HSE06 run on 2H-ScCuO2, +2% axial strain along [0001] at fixed cross-section finished: theoretical band gap = 3.68 eV [experiment: unstrained ScCuO2 (phase not stated): band gap = 3.5 eV]
HSE06 run on wurtzite SiC, [1-100]–[11-20] shear strain: +4.5% finished: theoretical band gap = 3.09 eV [experiment: unstrained SiC (2H, P63mc): band gap = 3.3 eV (298 K, indirect, approximate)]
HSE06 run on Pd2AgZn (P4/mmm), using the Au2AgZn cell parameters finished: theoretical band gap = 0.00 eV
M06 run on PdAs2 (C2/c) finished: theoretical band gap = 1.57 eV
rev-vdW-DF2 run on tetradymite (Bi2Te2S) (R-3m), +1.2% shear strain between [11-20] and [0001] finished: theoretical band gap = 0.26 eV [experiment: unstrained Bi2Te2S (R-3m): band gap = 0.22 eV (polycrystal, from the Seebeck coefficient against temperature)]
HSE06 run on AgAuO2 (Pmmm), on the lattice of AgCuO2 finished: theoretical band gap = 0.00 eV
B1WC run on GaAl2Sb3 (Pmn2_1) finished: theoretical band gap = 1.66 eV
HSE06 run on BaNbNO2 (P4mm) finished: theoretical band gap = 2.68 eV [experiment: BaNbNO2 (Pm-3m): band gap = 2.0 eV (powder, diffuse reflectance)]
r2SCAN+D4 run on Zn3Al (C2/m), biaxially strained by +2% in the (010) plane, cell otherwise fixed finished: theoretical band gap = 0.00 eV
HSE06 run on CdSnPAs (Cc) finished: theoretical band gap = 0.68 eV
HISS+SOC run on BeTe (P4_2/mnm), uniaxial strain ε = -1% along [110] finished: theoretical band gap = 2.54 eV [experiment: unstrained BeTe (F-43m): band gap = 2.8 eV (indirect)]
r2SCAN+D4 run on Hg4Zn4Se5S3 (P1) finished: theoretical band gap = 0.67 eV
LAK run on Zn2GaAl (C2/m), at 16 GPa finished: theoretical band gap = 0.00 eV
r²SCAN run on Ti4MoWAl6 (C2/m), +1.6% uniaxial strain along [010] finished: theoretical band gap = 0.00 eV
HSE06 run on A15 Cr3Ge, -1.5% biaxial strain parallel to (111) finished: theoretical band gap = 0.00 eV [experiment: unstrained Cr3Ge (A15, Pm-3n): band gap = 0 eV (a metal, no gap)]
DSH run on Ba2NiPdO6 (P-3m1) finished: theoretical band gap = 4.47 eV